First-principles data

| Crystal | Space group | System | Functional | Remark | Result | lab value |
|---|---|---|---|---|---|---|
| SrS2 | Immm | - | MACE-MPA-0 (machine-learned potential) | - | volume 27.3 Å³ per atom | - |
| trigonal Sn2ZrS3Se3 | P3m1 | under an applied pressure of 2 GPa | HSE06+D3(BJ) | - | theoretical band gap 1.01 eV | - |
| tetragonal CeTeCl | P4/nmm | - | SevenNet-l3i5 (machine-learned potential) | - | lowest optical phonon at the zone centre (negative if imaginary) 46.42 cm⁻¹ | - |
| Sc2S2O6ClF | Pm | - | PBEsol | - | elastic Debye temperature 390.6 K | - |
| monoclinic PbLaO2F | P2_1/m | - | r2SCAN | doubtful | mean electron effective mass 0.89 electron masses | - |
| trigonal Ga5Sc3N8 | P3m1 | - | GW (G₀W₀@r²SCAN) | - | theoretical smallest direct gap 3.430 eV | - |
| Ti2TaAl9 | Fmmm | - | r²SCAN+D3(BJ) | - | density of states within about 0.4 eV of the Fermi level 0.322 states/eV per atom | - |
| rhombohedral CdIn2SnO6 | R3 | under uniaxial strain of +3% in the [1-100] direction | r²SCAN+D3(BJ) | - | static dielectric constant 12.3 | - |
| Mg2HfZr3In6 | I4mm | - | HSE06 | - | volume 22.0 Å³ per atom | - |
| orthorhombic K2Au2Se3S | Amm2 | - | r2SCAN | - | lowest optical phonon at the zone centre (negative if imaginary) 20.56 cm⁻¹ | - |
| SrRu2O6 | P-31m | - | LDA (VWN) | - | theoretical band gap 0.00 eV | band gap = 0.4 eV (single crystal, 10 K, Ru L3 RIXS) |
| orthorhombic BaTcN3 | Cmcm | - | PBEsol | - | bulk modulus 90 GPa | - |
| triclinic AsCl2Br | P1 | - | rVV10 | doubtful: it relaxed to a cell whose proportions differ from the given one's by over 8% | lowest optical phonon at the zone centre (negative if imaginary) 53.82 cm⁻¹ | - |
| rhombohedral Ga2Al2BAs5 | R3m | - | GFN1-xTB (tight binding) | - | volume 20.9 Å³ per atom | - |
| orthorhombic LaAgSi2 | Cmcm | - | PBEsol | - | density of states within about 0.2 eV of the Fermi level 0.271 states/eV per atom | - |
| monoclinic Ba2CN2Cl2 | C2/m | - | TPSSh | - | theoretical smallest direct gap 5.223 eV | - |
| Nb2ZrC3 | Immm | - | r2SCAN | - | electron-phonon coupling constant λ 0.765; electrons' mean free path at 300 K 4.127 nm | - |
| Mo3Bi | Pm-3n | - | r²SCAN+rVV10 | doubtful | density of states within about 0.2 eV of the Fermi level 0.740 states/eV per atom | - |
| trigonal TlMgInCl6 | P312 | - | PBEsol | - | hole mass (harmonic mean over directions) 0.779 m_e; shear modulus (Hill average) 8.32 GPa; Young's modulus (Hill average) 22.02 GPa; elastic constant C11 42.32 GPa; elastic constant C12 20.56 GPa | - |
| SrLi2GeS2Se2 | C2 | -2% biaxial strain in the (001) plane | r2SCAN | - | static dielectric constant 9.5 | - |
| tetragonal MgIn2Se4 | I422 | - | PET-OMat-S (machine-learned potential) | - | formation energy -0.52 eV per atom | - |
| tetragonal Cs2IrClBr5 | I4mm | - | PET-OMat-S (machine-learned potential) | - | volume 36.2 Å³ per atom | - |
| orthorhombic Ta2Nb2Mn | Fmmm | - | PBEsol+DMFT | - | largest lasting moment of a d shell in the paramagnet 0.187 μB; largest instantaneous moment of a d shell 1.859 μB; mass enhancement of the quasiparticles 1.127 | - |
| orthorhombic CaMgGe | Pnma | - | r2SCAN | - | bulk modulus 52 GPa | - |
| rhombohedral BaGe2 | R-3m | with the lattice vectors of SrGe2 | HSE06 | - | theoretical band gap 0.00 eV | unstrained BaGe2 (orthorhombic, Pnma): band gap = 1.0 eV |
| tetragonal TaNbZn2 | P4/mmm | - | HSE12s | - | density of states within about 0.2 eV of the Fermi level 0.357 states/eV per atom | - |
| monoclinic La2YFe2RuSi6 | C2/m | - | HSE06 | - | formation energy -0.47 eV per atom | - |
| orthorhombic BiF3 | Cmcm | - | evGW0@PBEsol | - | theoretical band gap 7.26 eV | - |
| tetragonal SrSiN2 | I-42d | with the lattice vectors of SrGeN2 | r2SCAN | without LO-TO splitting | highest zone-center phonon frequency 859 cm⁻¹ | - |
| purple plague (AuAl2) | - | - | SOGGA | - | lowest optical phonon at the zone centre (negative if imaginary) 233.5 cm⁻¹ | - |
| monoclinic Al2TeS2 | Cc | - | LDA | - | volume 23.3 Å³ per atom | - |
| rock-salt SnTe | Fm-3m | +1% biaxial strain in the (111) plane | LDA | - | energy relative to the unstrained cell 1.441 meV/atom; mean in-plane stress, positive in tension 0.750 GPa | - |